Computed values

- OsAl2 (space group I4/mmm), -1.6% biaxial strain in the (001) plane: GGA-PBE calculated Eg^dir 1.332 eV
- ordered PtS0.75Se1.25 (space group #156), +2.4% (0001) biaxial strain: TPSS calculated Eg 0.00 eV
- zinc blende SZn, uniaxially strained by -1% along [110]: GGA-PBEsol calculated Eg^dir 1.859 eV [experiment: unstrained SZn (sphalerite, F-43m): band gap 3.6 eV]
- ordered Ta0.5Nb0.5P (space group #25): GGA-PBEsol bulk modulus B 208 GPa
- antifluorite K2Se (space group Fm-3m): GGA-PBE (remark: without LO-TO splitting) top zone-centre optical mode 115 cm⁻¹
- ordered Sn0.25Ge0.75S (space group #6), uniaxially strained by +1% along [100]: optB88-vdW calculated Eg^dir 0.408 eV [experiment: Sn0.25Ge0.75S (Pnma): smallest direct gap 1.43 eV (nanostructure, diffuse reflectance)]
- Pb3SeTe4Zn2 (space group #12), uniaxially strained by -0.8% along [100]: r²SCAN lattice constant a 16.71 angstrom, unit cell dimension b 4.451 angstrom, lattice parameter c 11.13 angstrom, theoretical density 6.925 g/cm^3, average nearest-neighbour interatomic distance 2.733 angstrom, shortest Zn–neighbor distance in the first coordination shell 2.573 angstrom
- ordered In0.5Ga0.5Se (space group #187): PBE+D3(BJ) volume 26.9 Å3/atom
- FeIn2S4 (space group #227): PET-OMat-S (machine-learned potential) longitudinal sound velocity vl (polycrystalline) 4.903 km s⁻¹, S-wave velocity of the polycrystalline material 2.573 km s⁻¹, θD from elastic constants 307.1 K
- Al4AsPSb2 (space group Pm), at 4.5 GPa: GGA-PBE longest As–neighbour distance in the first coordination sphere 2.457 angstrom, dilatation ΔV/V -6.329 %
- AuHgPd2 (space group #225): GGA-PBEsol (remark: doubtful: the cell is unstable against strain in DFT) elastic constant C11 150.0 GPa, elastic constant C12 176.8 GPa, elastic constant C44 95.28 GPa
- Cl2Co, 2D form, +1% in-plane uniaxial strain perpendicular to the shortest lattice vector: GGA-PBE net magnetic moment μ 1.00 μ_B/atom